DFT results

Cd₂Ge₂PBiAs₂ (C2) by GGA-PBEsol => crystal density 6.014 g/cm³, average nearest-neighbour interatomic distance 2.468 Å, a-axis length 12.81 Å, b 6.013 Å, unit-cell edge length c 6.104 Å, interaxial angle β in the conventional cell 116.8 °
Al3GaGe2O10 (Cm) by LDA (remark: doubtful: it includes the strain energy of another functional's geometry) => mixing energy relative to Ga₂GeO₅ and Al₂GeO₅ in the Cmcm structure 5.116 meV atom⁻¹
Pd₂InGa₂ (Cm) by optPBE-vdW (remark: doubtful: it includes the strain energy of another functional's geometry) => mixing energy relative to Pd₂In₃ and Pd₂Ga₃ in the P-3m1 structure 15.03 meV atom⁻¹
CoTi₂Si₂ (P4/mbm), Co_Si⁰ center, 30 atoms/cell by r²SCAN => mean outward NN displacement Δr around the defect -0.030 Å, max. displacement of host atoms 0.124 Å
Ca2RhPt3 (R-3m) by HSE => mean density of states in a window of roughly ±0.4 eV centred on EF 0.394 states/eV per atom
delafossite CuAlO₂ (R-3m) by r²SCAN => calculated maximum gap around the Fermi energy 2.249 eV, calculated E_LUMO − E_HOMO 2.249 eV
Nb₄AlC₂As(11-20) surface (P-6m2), 4.8 Å thin film by r²SCAN+D3(BJ) => surface energy 2.7 J/m^2
ScSiSe3, Ge substituting for Si in a sheet, 1 in 8 by HSE => a-axis length 6.508 Å, out-of-plane distance between the outermost atoms 3.466 Å, doped-site bond distance d_avg, averaged over the 4 nearest neighbours 2.351 Å, per-atom area change ΔA/A0 0.327 %
SrCrF₅ (C2/c) by r²SCAN+rVV10 => maximum site-projected spin moment 2.514 μB
Pd2Te3Se (P21), neutral Pd vacancy (next to 2 Se and 4 Te), 24-atom cell, from the pure elements by HSE (remark: doubtful: it includes the strain energy of another functional's geometry) => formation enthalpy 0.8 eV
Mg₂SiO₄ (Fddd) by rigid-ion Morse (force field) => volume per atom 11 Å³ per atom; vs experimental value: Mg2SiO4 (Pnma): volume 10.37 Å³/atom (298 K, diffraction)
Mg₂Pd₅Al (Pbam), Pb_Mg center, site fraction 1/8 by GGA-PBEsol => mean density of states in a window of roughly ±0.4 eV centred on EF 0.239 states/eV per atom
D03 Fe₃Al, Sb_Fe center (next to 8 Fe), site fraction 1/24 by GGA-PBEsol => energy of substitution 1.2 eV
BaRuPtO₆(11-20) surface (P312), 5.3 Å thin film by r²SCAN => ionization potential 6.1 eV
Fe2CoGe (F-43m), Mo substituting for Ge, 1 in 8 by r²SCAN => a-axis length 5.712 Å, doped-site bond distance d_avg, averaged over the 8 nearest neighbours 2.478 Å, change in cell volume per atom 1.196 %
Fe6B2Si (Immm), Mn substituting for Fe (10-fold site), 1 in 24 by r²SCAN => mean density of states in a window of roughly ±0.4 eV centred on EF 0.583 states/eV per atom, spin polarisation near the Fermi level -33.60 %, net spin magnetic moment per cell 54.49 μB, maximum site-projected spin moment 2.953 μB
InSbS₃ (C2/m) by HISS => calculated E_gap 2.0 eV
ordered NbMoS₃.₅Se₀.₅ (Pm), V_S⁰ center (site 6 of 7), 24-atom supercell, elemental reference states by r²SCAN+D3(BJ) => formation enthalpy 3.2 eV
RbCO₂ (Pbam) by HSE => a-axis length 6.334 Å, b 11.38 Å, unit-cell edge length c 3.667 Å; vs experimental value: a = 11.288, b = 6.295, c = 3.622 Å (diffraction, on the paper's own axes)
Nb3MoN4 (P-6m2) by r²SCAN => mean density of states in a window of roughly ±0.4 eV centred on EF 0.304 states/eV per atom
LaBi₂AlO₆ (R3), Sr_La center, site fraction 1/4 by GGA-PBEsol => net spin magnetic moment per cell 1 μB, maximum site-projected spin moment 0.130 μB
ZrIrPtZn (I-4m2) by r²SCAN => volume per atom 16 Å³ per atom
CaAu₃Zn₃(0001) surface (P6₃/m), 4.2 Å thin film by HSE12 => ionization potential 3.8 eV
NbPdGa (I4mm) by r²SCAN => a-axis length 2.907 Å, unit-cell edge length c 11.01 Å, crystal density 9.607 g/cm³, average nearest-neighbour interatomic distance 2.669 Å, shortest interatomic distance d_min 2.612 Å
PtPd₈Zn₂(100) surface (C2/m), 6.7 Å thin film by GGA-PBEsol => WF 4.8 eV
Sr4CaS5 (I4/mmm), (100) surface, 8.4 Å film by optB88-vdW (remark: doubtful: it includes the strain energy of another functional's geometry) => surface energy 1.0 J/m^2
SrRh₂O₆ (P-31m) by rev-vdW-DF2 => total magnetic moment per atom 0.2 Bohr magnetons per atom
NaBa₂O₆At (Fm-3m) by GGA-PBEsol => longitudinal wave speed cL in a polycrystal 4.665 km/s, vt (polycrystal) 2.685 km/s, θD from the mean sound velocity 359.0 K
Hg2As3Br (C2/c), Al substituting for Hg, 1 in 12 by PET-OMat-S (machine-learned potential) => energy of substitution -1.1 eV
TlGaSe₂ (I4/mcm) by evGW0@PBEsol => calculated E_gap 1.2 eV; vs experimental value: TlGaSe2 (monoclinic, C2/c): band gap 1.95 eV (indirect)
Rb3O4F (I4/mmm), (100) surface, 10.1 Å film by HSE => calculated E_gap 0.0 eV
V3Mo5N8 (P-3m1), neutral V-on-Mo antisite (site 2 of 3), 32-atom cell, from the pure elements by HSE (remark: doubtful: it includes the strain energy of another functional's geometry) => formation enthalpy -1.3 eV